First-principles data

| Compound | Space group | Case | Functional | Remark | Result | expt. |
|---|---|---|---|---|---|---|
| cubic Ti3Pb intermetallic | No. 221 | - | PET-OMat-S (machine-learned potential) | - | lowest Γ-point phonon frequency excluding acoustic modes (imaginary reported as negative) 129.0 cm⁻¹ | - |
| tetragonal YO2 (yttrium oxide) | No. 136 | - | BLYP | - | volume per atom 16 Å^3/atom | YO2 (P21/c): volume 17.16 Å³/atom (diffraction) |
| tetragonal Pb2CdSSe2 | No. 107 | - | DFT-r2SCAN | - | volume per atom 27 Å^3/atom | - |
| trigonal MoSbF6 | No. 143 | - | DFT-HSE06 | not the ground state | maximum site-projected spin moment 2.633 μ_B | - |
| rhombohedral Pt2AgIn4 intermetallic | No. 166 | on the lattice of Ni2AgIn4 | DFT-HSE06 | - | calculated bandgap energy 0.0 eV | - |
| orthorhombic PdAgCuO4 (palladium silver copper oxide) | No. 74 | - | BEEF-vdW | - | volume per atom 13 Å^3/atom | - |
| rhombohedral FeIn2SnO6 (iron indium tin oxide) | No. 148 | no spin | HISS | doubtful | calculated bandgap energy 1.2 eV | - |
| Co6PtNi2 | P-3m1 | - | HISS | doubtful: the run may have ended in a false, metastable or unconverged electronic or spin state | magnetic moment 1.6 μ_B/atom | - |